Simulation summary

Q: What does LDA give for CHf2P [R-3m]?
A: The atomic volume is 14.5 Å³/atom.

Task: estimate the PBE+U result for BaCaO6V2 [Cmcm].
Answer: atomic volume 12.0 Å³/atom

Q: What does PBEsol give for Hg2Al3InSe8 [C2]?
A: The atomic volume is 25.9 Å³/atom.

Q: What does LDA give for CdHg2Te3 [Imm2] ((001) in-plane biaxial strain of +2.4%)?
A: The atomic volume is 34.2 Å³/atom.

Task: estimate the MACE-MPA-0 (machine-learned potential) result for GaInS6Y2 [P-6m2].
Answer: atomic volume 24.1 Å³/atom

Task: estimate the MACE-MPA-0 (machine-learned potential) result for TiGe [Fm-3m].
Answer: atomic volume 17.0 Å³/atom

Q: What does PBE give for IrMn3N [P-4m2]?
A: The atomic volume is 11.5 Å³/atom.
In experiments on IrMn3N (Pm-3m), the volume is 11.98 Å³/atom (diffraction).

Task: estimate the MACE-MPA-0 (machine-learned potential) result for rock salt cadmium telluride ((001) in-plane biaxial strain of -3%).
Answer: atomic volume 28.0 Å³/atom
When unstrained CdTe (F-43m) is measured, the volume is 34.01 Å³/atom (diffraction).

Q: What does LDA give for Cu2Sc [I4/mmm]?
A: The atomic volume is 14.1 Å³/atom.

Q: What does r2SCAN give for half-Heusler BiCuMg ((110) in-plane biaxial strain of +1.5%)?
A: The atomic volume is 21.9 Å³/atom.

Q: What does PBEsol give for Mg2GeZnO4 [P4/mmm]?
A: The atomic volume is 10.5 Å³/atom.

Q: What does PET-MAD-S 1.6 (machine-learned potential) give for Pb3HgVP4 [P-43m] (at 6 GPa)?
A: The atomic volume is 24.8 Å³/atom.

Task: estimate the AM05 result for L10 PtNi [P4/mmm] (at 8 GPa).
Answer: atomic volume 12.3 Å³/atom

Task: estimate the PBE result for hexagonal-diamond germanium.
Answer: atomic volume 23.8 Å³/atom
Experimentally, Ge (Fd-3m) has a volume of 22.64 Å³/atom (298 K, diffraction).

Q: What does PBEsol give for rock salt indium nitride [Fm-3m] ((001) in-plane biaxial strain of -1.5%)?
A: The atomic volume is 12.3 Å³/atom.
In experiments on unstrained InN (P63mc), the volume is 15.39 Å³/atom (diffraction).

Q: What does r2SCAN give for Co2InSb [P21] (uniaxial [001] strain of +0.75%)?
A: The atomic volume is 15.4 Å³/atom.

Q: What does PBE+rVV10L give for Re2Se3Te [P3m1]?
A: The atomic volume is 21.6 Å³/atom.

Task: estimate the PBE result for Ta3AlC2 [P63/mmc] (-2% uniaxial strain along [1-100]).
Answer: atomic volume 13.2 Å³/atom
As measured, unstrained Ta3AlC2 (P63/mmc) has a volume of 13.18 Å³/atom (293 K, diffraction).

Q: What does SCAN give for HfGeO4 [P-4m2]?
A: The atomic volume is 10.4 Å³/atom.
In experiments on HfGeO4 (I41/a), the volume is 10.34 Å³/atom (diffraction).

Q: What does PBEsol give for platinum monogermanide [P213]?
A: The atomic volume is 16.1 Å³/atom.
Experimentally, PtGe (Pnma) has a volume of 16.14 Å³/atom (diffraction).

Q: What does PET-MAD-S 1.6 (machine-learned potential) give for GeO4Zr [Cmmm]?
A: The atomic volume is 11.1 Å³/atom.
In the lab, GeO4Zr (I41/a) shows a volume of 10.41 Å³/atom (diffraction).

Q: What does PBE give for w-boron nitride?
A: The atomic volume is 6.0 Å³/atom.
When BN (F-43m) is measured, the volume is 5.91 Å³/atom (diffraction).

Q: What does PBE give for NiMo [P4/mmm]?
A: The atomic volume is 13.2 Å³/atom.

Task: estimate the CHGNet 0.3.0 (machine-learned potential) result for Hf3S8Ti [I-42m] (at p = 6 GPa).
Answer: atomic volume 19.0 Å³/atom

Task: estimate the PBEsol result for Al2GaN3 [P3m1] (P3m1 site ordering, fraction of unlike pairs = 17%).
Answer: atomic volume 10.8 Å³/atom

Task: estimate the PBE result for AsCTi4 [I-4m2].
Answer: atomic volume 16.8 Å³/atom

Q: What does optB88-vdW give for ReSSe [R3m]?
A: The atomic volume is 19.4 Å³/atom.

Task: estimate the r²SCAN+rVV10 result for Pb3SeO6 [Cmcm] (at 3 GPa).
Answer: atomic volume 17.3 Å³/atom

Q: What does PBEsol give for AuCuSb [Pmm2]?
A: The atomic volume is 18.3 Å³/atom.

Task: estimate the SevenNet-0+D3(BJ) (machine-learned potential) result for Sb2S3 [R-3m].
Answer: atomic volume 23.6 Å³/atom
Measurements on Sb2S3 (Pnma) find a volume of 24.33 Å³/atom (225 K, diffraction).

Task: estimate the PBE result for Mg3S4Zn [Pm-3m] ((001) in-plane biaxial strain of -1.5%).
Answer: atomic volume 17.5 Å³/atom

Q: What does PBEsol give for tin dioxide [P3121]?
A: The atomic volume is 16.4 Å³/atom.
In the lab, SnO2 (P42/mnm) shows a volume of 11.92 Å³/atom (diffraction).